First-principles data

## AsCCsLu2 (No. 99)
PBEsol results
remark: without LO-TO splitting
top zone-centre optical mode: 370 cm-1

## AuAg3 (Pmmn), -1.2% uniaxial strain along [010]
revPBE+D3(BJ) results
electronic density of states near the Fermi level (within about 0.2 eV): 0.242 states/eV per atom

## CoNiO6Ti2 (No. 146)
rigid-ion Morse (force field) results
arithmetic mean of the Voigt and Reuss shear moduli: 77.57 GPa
E_Hill: 201.3 GPa
single-crystal elastic constant C11: 326.8 GPa
single-crystal elastic constant C12: 129.2 GPa
single-crystal elastic constant C13: 81.08 GPa
single-crystal elastic constant C33: 272.1 GPa

## spinel CdS4Y2 (No. 227), pressure: 1 GPa
r²SCAN results
softest optical mode frequency at q = 0 (negative if unstable): 58.68 cm-1
relative permittivity ε_r (electronic contribution, averaged over directions): 5.552
directionally averaged long-wavelength refractive index: 2.356
extraordinary minus ordinary refractive index: 0.000

## ordered EuGa0.5Al1.5 (No. 166), under biaxial strain of -1.5% in the (0001) plane
PBE results
maximum spin magnetic moment on a single atom: 6.706 μ_B

## MnZn3 (No. 221)
PBEsol results
remark: not the ground state
average volume per atom: 13.0 Å3/atom
measured: volume = 14.38 Å³/atom (diffraction)

## ScIn3N4 (Pm-3m), +2.4% uniaxial strain along [111], other dimensions held
PBE results
softest optical mode frequency at q = 0 (negative if unstable): 107.6 cm-1

## L12 AuCu3 (No. 221)
EAM (force field) results
average volume per atom: 13.0 Å3/atom
measured: volume = 13.08 Å³/atom (diffraction)

## wurtzite InP
PBE+D3 results
calculated lowest direct bandgap: 0.645 eV
measured: InP (P63mc): band gap = 1.42 eV (nanostructure, 300 K, photoluminescence)

## RuPt (P4/mmm)
r²SCAN results
remark: without LO-TO splitting
top zone-centre optical mode: 205 cm-1

## MnTiO4 (Cmmm)
CHGNet 0.3.0 (machine-learned potential) results
average volume per atom: 10.3 Å3/atom

## Ge4Pb3Si (No. 156), +0.75% uniaxial deformation along [1-100]
MACE-MPA-0 (machine-learned potential) results
average volume per atom: 29.6 Å3/atom

## ordered YTa0.5Nb0.5O4 (No. 5), under biaxial strain of -2.25% in the (100) plane
MACE-MPA-0 (machine-learned potential) results
average volume per atom: 12.4 Å3/atom

## ordered ReSe1.5Te0.5 (No. 156)
rev-vdW-DF2 results
average volume per atom: 21.4 Å3/atom

## K4Cl3Br (Pmmm)
LDA results
average volume per atom: 25.2 Å3/atom

## In2GaAlO6 (P-6m2)
HSE06@PBE results
calculated lowest direct bandgap: 3.767 eV